Computed values

Compound & Symmetry & System & Theory & Remark & Result & measured \\
\hline
GaAl$_2$PSb$_2$ & P3m1, No. 156 & lattice fixed to that of GaAl$_2$PAs$_2$ & PBE & - & density of states within about 0.2 eV of the Fermi level 0.055 states/eV per atom & - \\
zincblende zinc telluride & - & - & WC & - & hole mass (harmonic mean over directions) 0.179 m_e & hole mass = 0.6 m_e (zincblende) \\
rutile SnO2 & P42/mnm & +0.75% biaxial strain in the (001) plane & PBEsol & - & bulk modulus 182 GPa & unstrained SnO2 (rutile, P42/mnm): bulk modulus = 203 GPa \\
AgAl & P-6m2, No. 187 & - & PBE & - & volume 17 Å³ per atom & AgAl (R-3m): volume = 17.18 Å³/atom (diffraction) \\
ordered Ta$_{0.5}$Nb$_{0.5}$ & Pm-3m, No. 221 & lattice fixed to that of TaMo & r2SCAN & - & density of states within about 0.2 eV of the Fermi level 1.294 states/eV per atom; mean Fermi velocity 5.997 10⁵ m/s; Drude plasma energy (mean over directions) 9.833 eV; resistivity times mean free path, ρλ (mean over directions) 3.819 10⁻¹⁶ Ω m² & - \\
TiRuCN & P3m1, No. 156 & lattice fixed to that of TiHfCN & PBEsol & - & mean distance to the nearest neighbour 1.963 Å; mean distance from the Ru site to its 6 nearest neighbours 2.320 Å & - \\
Heusler YAu2In & Fm-3m & - & r2SCAN & - & density of states within about 0.2 eV of the Fermi level 0.390 states/eV per atom; mean Fermi velocity 8.815 10⁵ m/s & - \\
half-Heusler ScNiSb & F-43m, No. 216 & - & PBEsol & - & lowest optical phonon at the zone centre (negative if imaginary) 204.7 cm⁻¹; mean lattice thermal conductivity at 300 K 15.07 W/(m K); mean lattice thermal conductivity at 300 K with a single isotope of each element 15.55 W/(m K) & thermal conductivity = 8.1 W/(m K) (295 K, measured total) \\
Ca3Tl2Cd & P-3m1 & - & PET-OMAD-S (machine-learned potential) & - & volume 27 Å³ per atom & - \\
AlBP$_2$ & P-4m2, No. 115 & - & PET-OMAD-S (machine-learned potential) & - & shear modulus (Hill average) 60.67 GPa; Young's modulus (Hill average) 154.0 GPa; elastic constant C11 193.1 GPa; elastic constant C12 44.92 GPa; elastic constant C13 79.10 GPa; elastic constant C33 216.8 GPa & - \\
ordered Hf$_{0.5}$Ti$_{1.5}$N & Amm2, No. 38 & - & PBEsol & - & bulk modulus 213 GPa & - \\
Lu & P63/mmc & at 8 GPa & r2SCAN & - & volume 25 Å³ per atom & Lu (P63/mmc) at ambient pressure: volume = 29.50 Å³/atom (diffraction) \\
3C-gallium phosphide & - & - & GFN1-xTB (tight binding) & - & volume 23 Å³ per atom & volume = 20.24 Å³/atom (diffraction) \\
SnGeO4 & I41md & - & PET-OMAD-S (machine-learned potential) & - & volume 11 Å³ per atom & - \\
WAlN$_2$ & P3m1, No. 156 & - & PBEsol & - & resistivity times mean free path, ρλ (mean over directions) 11.81 10⁻¹⁶ Ω m²; resistivity times mean free path, ρλ (in the basal plane) 16.16 10⁻¹⁶ Ω m²; resistivity times mean free path, ρλ (along c) 7.677 10⁻¹⁶ Ω m²; Poisson's ratio (Hill average) 0.321; longitudinal speed of sound in a polycrystal 6.588 km/s; transverse speed of sound in a polycrystal 3.385 km/s & - \\
delafossite copper aluminum oxide & R-3m, No. 166 & - & PBEsol & - & volume 10 Å³ per atom & volume = 10.04 Å³/atom (diffraction) \\
L12 PtCu$_3$ & - & - & PBEsol & without LO-TO splitting & top optical phonon 240 cm⁻¹ & - \\
CaAl2Si2 & P-3m1 & - & LDA & - & density of states within about 0.2 eV of the Fermi level 0.147 states/eV per atom & - \\
Hf2Si & I4/mcm & - & PBEsol & - & resistivity times mean free path, ρλ (along c) 11.18 10⁻¹⁶ Ω m² & - \\
ZrTi$_2$TaN$_4$ & P4mm, No. 99 & - & PBEsol & - & energy of formation -1.7 eV per atom & - \\
wurtzite boron nitride & - & shear strain of +0.75% between the [11-20] and [0001] directions & SCAN & - & mean electron mass 0.41 electron masses & - \\
Zr$_4$CN$_3$ & Pm-3m, No. 221 & - & PET-OMAD-S (machine-learned potential) & - & volume 12 Å³ per atom & - \\
Zr$_2$VB$_6$ & R-3m, No. 166 & - & PET-OMAD-S (machine-learned potential) & - & shear modulus (Hill average) 205.2 GPa; Young's modulus (Hill average) 479.8 GPa; highest zone-centre vibration of the computed cell 833.0 cm⁻¹; energy of mixing from ZrB2 and VB2 in the P6/mmm structure 66.01 meV/atom; Poisson's ratio (Hill average) 0.169; longitudinal speed of sound in a polycrystal 9.352 km/s & - \\
spinel magnesium orthosilicate & - & uniaxially strained by +2.4% along [001] & PET-OMAD-S (machine-learned potential) & - & volume 10 Å³ per atom & unstrained Mg2SiO4 (Fd-3m): volume = 9.36 Å³/atom (diffraction) \\
KLiTe & P4/nmm & - & PBEsol & - & lattice constant a 4.767 Å; lattice constant c 7.630 Å; density 3.325 g/cm³; mean distance to the nearest neighbour 3.051 Å & a = 4.839, c = 7.717 Å (diffraction) \\
In$_2$NP & R3m, No. 160 & - & PBE & - & density of states within about 0.2 eV of the Fermi level 0.124 states/eV per atom & - \\
w-indium nitride & - & pressurized to 20 GPa & PBEsol+D3(BJ) & - & volume 14 Å³ per atom & InN (P63mc) at ambient pressure: volume = 15.39 Å³/atom (diffraction) \\
AuPd$_2$In & P3m1, No. 156 & - & PBEsol & - & bulk modulus 142 GPa & - \\
cadmium selenide (CdSe) & P6$_3$/mmc, No. 194 & - & r2SCAN & - & energy relative to the zinc blende structure 138.9 meV/atom & - \\
PtTe & P-6m2 & - & PBE+SOC & - & density of states within about 0.2 eV of the Fermi level 0.574 states/eV per atom; mean Fermi velocity 4.753 10⁵ m/s & - \\
rocksalt barium telluride & Fm-3m, No. 225 & (110) plane strained biaxially by +1% & PBE+D3(BJ) & - & hole mass (harmonic mean over directions) 0.283 m_e; energy relative to the unstrained cell 1.671 meV/atom; mean in-plane stress, positive in tension 0.619 GPa & - \\
ZrTiN2 & P-6m2 & on the lattice of ZrMoN2 & r2SCAN & - & resistivity times mean free path, ρλ (in the basal plane) 15.69 10⁻¹⁶ Ω m²; resistivity times mean free path, ρλ (along c) 7.054 10⁻¹⁶ Ω m² & - \\